Measurements on ScCo3B2 (P6/mmm) find a volume of 10.27 Å³/atom (diffraction). ScCo3B2 (P6/mmm) was studied in vdW-DF2, where its mean atomic volume equals 10.9 Å^3/atom. Within rVV10, W2VSe4Te2 (P3m1, #156) (-1% biaxial strain parallel to (0001)) is found to have a net spin moment of 0.11 μB/atom. Cs4MgAs2 (R-3m) was studied in LAK, where its ΔE_f equals -0.50 eV atom⁻¹. AlHfTaO6 (P42nm) was studied in r²SCAN, where its theoretical density equals 8.110 g cm⁻³, its mean nearest-neighbour distance equals 1.946 Å, its cell parameter a equals 4.653 Å, its unit-cell edge length c equals 9.125 Å and its Hf-site bond length averaged over the 6 nearest neighbours equals 2.070 Å. cesium tetrabromomanganate (I4/mmm, #139) was studied in HISS (remark: not the ground state; without LO-TO splitting), where its highest Γ-point phonon frequency equals 165 cm^-1. Be2Zn3SSe4 (R3m) was studied in r2SCAN+D3(BJ) (remark: doubtful: it includes the strain energy of another functional's geometry), where its ΔE_f equals -0.85 eV atom⁻¹. Ba2YInAg2S2Se4 (C2/m, #12) (uniaxial strain ε = +1.5% along [100]) was studied in GGA-PBEsol, where its average electron effective mass equals 0.19 m0. Li2CuTaS4 (Pc) was studied in r²SCAN, where its ΔE_f equals -1.15 eV atom⁻¹.